First-principles data

When Ru2Ti (I4/mcm, no. 140) is calculated with PBEsol, the DOS within ~0.4 eV of EF is 1.062 states/eV per atom and the highest zone-center phonon frequency of the computed cell is 398.7 cm⁻¹.
When Li (Fm-3m, no. 225) is calculated with WC, the DOS within ~0.4 eV of EF is 0.474 states/eV per atom, the direction-averaged Drude plasma frequency is 6.659 eV and the direction-averaged resistivity scaling figure of merit (ρ0λ) is 9.377 10⁻¹⁶ Ω m². In the lab, Li (Im-3m) shows a plasma energy of 6.4 eV (by fitting optical data).
We ran LDA on TaMo (Pm-3m) and found that its DOS within ~0.4 eV of EF is 0.645 states/eV per atom and its ΔH_mix from the Im-3m end members Mo and Ta is -194.3 meV atom⁻¹.
When Mg2Pb (Fm-3m) is calculated with PBEsol, the DOS within ~0.4 eV of EF is 0.130 states/eV per atom, the Voigt–Reuss–Hill shear modulus is 23.99 GPa, the E_Hill is 59.72 GPa, the elastic stiffness coefficient c11 is 66.37 GPa, the elastic stiffness coefficient c12 is 25.31 GPa and the elastic stiffness coefficient c44 is 26.61 GPa. Measurements on it find a shear modulus of 28.3 GPa, a Young's modulus of 68.2 GPa, a C11 of 71.7 GPa, a C12 of 22.1 GPa and a C44 of 30.9 GPa.
When rock-salt LaSb is calculated with SCAN, the DOS within ~0.4 eV of EF is 0.134 states/eV per atom.
When rock-salt InN is calculated with LDA (remark: doubtful), the DOS within ~0.4 eV of EF is 0.043 states/eV per atom.
When hexagonal B2V is calculated with LDA, the DOS within ~0.4 eV of EF is 0.384 states/eV per atom.
We ran r2SCAN on B2 YZn (remark: doubtful: the average over energy may be far from the value at the Fermi level itself, and can even change the other way) and found that its DOS within ~0.4 eV of EF is 0.785 states/eV per atom.